First-principles data

When InAsO4 (Pbcn) is calculated with an optimally tuned hybrid with spin-orbit coupling, the calculated energy band gap is 4.39 eV. When RbAgCuVS4 (Ama2) is calculated with HSE06, the calculated energy band gap is 2.07 eV. We ran HSE06 on sulvanite-type Cu3TaSe4 (P-43m) and found that its calculated energy band gap is 2.43 eV. In experiments on it, the band gap is 2.36 eV (powder, optical measurement). When KMn2(PO4)3 (R-3) is calculated with r2SCAN+U, the calculated energy band gap is 1.98 eV. When Tm2SiO5 (P-1) is calculated with HSE06 (remark: 4f levels left out), the calculated energy band gap is 6.39 eV. When Tl3Ga3SiSe8 (P-42c) is calculated with HSE06, the calculated energy band gap is 2.03 eV. We ran HSE06 on HgMo2Te4 (P-3m1) and found that its calculated energy band gap is 1.27 eV. We ran r2SCAN+rVV10 on Mg2RuCl6 (R-3) and found that its calculated energy band gap is 2.21 eV. We ran HSE06 on BaLu2Se4 (Pnma) and found that its calculated energy band gap is 2.08 eV. We ran HSE06 on PbCu2SiS4 (Ama2) and found that its calculated energy band gap is 2.21 eV. In experiments on PbCu2SiS4 (α, trigonal), the band gap is 1.69 eV. When Hg2(S2)(SO4) (C2) is calculated with HSE06, the calculated energy band gap is 2.81 eV. We ran r²SCAN on GeSi38BC39As (P1) and found that its calculated energy band gap is 2.35 eV. When Fe2RuAl2Si3 (P-1) is calculated with HSE06, the calculated energy band gap is 0.15 eV. We ran HSE06 on LaMoN3 (R3c) and found that its calculated energy band gap is 1.98 eV. When Bi2Cd3OF10 (C2) is calculated with DD-r2SCANH with spin-orbit coupling, the calculated energy band gap is 5.61 eV. We ran HSE06 on GaCr2RhO6 (Pna2_1) and found that its calculated energy band gap is 3.44 eV. We ran HSE06 on KGaSe2 (I4/mcm) and found that its calculated energy band gap is 3.00 eV. We ran r²SCAN on MgAl2O4 (P3m1) and found that its calculated energy band gap is 5.01 eV. We ran HSE06 on Ra3Ba4O2(O2)5 (I4/mmm) and found that its calculated energy band gap is 2.73 eV. We ran B3LYP on Ca27RuC26Se9 (P3m1) and found that its calculated energy band gap is 2.53 eV. We ran HSE06 on Rb3Sc3Te2Se4 (P-3m1) and found that its calculated energy band gap is 1.00 eV. When LaW2AsO9 (C2/c) is calculated with HSE06, the calculated energy band gap is 5.09 eV. We ran HSE06 on GeSi11C12 (P31m) and found that its calculated energy band gap is 3.16 eV. When KBaGd2ONI4 (C2/m) is calculated with HSE06, the calculated energy band gap is 1.90 eV. We ran r2SCAN+rVV10 on zircon-type ScAsO4 and found that its calculated energy band gap is 4.71 eV. When Y11Ga20VO48 (C2) is calculated with r2SCANh, the calculated energy band gap is 3.43 eV. When CoNi4Cu11 (R3m) is calculated with r²SCAN, the calculated energy band gap is 0.00 eV. When ScCoSi (P-62m) is calculated with r²SCAN, the calculated energy band gap is 0.00 eV. When In3AlO6 (Ia-3) is calculated with r²SCAN, the calculated energy band gap is 2.14 eV. We ran HSE06 on MgZn5BeAl10GeO24 (Cm) and found that its calculated energy band gap is 5.76 eV. When Ca2CuAlAs2Se (P2/m) is calculated with DD-r2SCANH with spin-orbit coupling, the calculated energy band gap is 1.43 eV. When NiSc2RuTe2 (I-42d) is calculated with HSE06, the calculated energy band gap is 0.71 eV.